Ti2Fe4GeSi (P4/mmm), (112) slab, spin-restricted
functional: PBEsol
surface energy γ: 2.8 J/m2

thortveitite-type Cd2V2O7
functional: HSE06
mean atomic volume: 14 Å³ per atom
experiment: Cd2V2O7 (P-1): volume 12.79 Å³/atom (296 K, diffraction)

La2SnTe (R-3m), (10-14) slab
functional: r2SCAN
workfunction: 3.6 eV

Ti4CuO2 (P63/mmc), (10-11) slab
functional: r2SCAN
surface energy γ: 1.8 J/m2

Sc8RuPd5CuAu (P4/nmm), H_i defect
functional: r2SCAN
binding energy of a single interstitial H atom: 1.14 eV
effective volume of one added hydrogen atom: 0.7 Å^3
H-induced change in net cell magnetic moment (one atom added): -0.78 μB

WO3 (P212121), (011) slab, on: cation
functional: r2SCAN+U
adsorption energy of H2O at a cation site: -1.29 eV
adsorption energy of NH3 at a cation site: -1.61 eV
ΔΔE_ads(H2O − NH3) at a metal/metalloid ion site: 0.32 eV

GeSi3C4 (P-43m)
functional: r2SCAN+rVV10
modulus of rigidity: 191 GPa
tensile modulus: 445 GPa

V2MoRu (Fm-3m), (210) surface
functional: r2SCAN+rVV10
surface energy γ: 3.7 J/m2